Computed values

Task: estimate the r2SCAN+rVV10 result for CdTe (Pbca).
Answer: atomic volume 35.1 Å³/atom
As measured, CdTe (F-43m) has a volume of 34.01 Å³/atom (diffraction).

Task: estimate the r2SCAN+D4 result for rhombohedral Sc₂Se₃ (R3̄m).
Answer: atomic volume 24.3 Å³/atom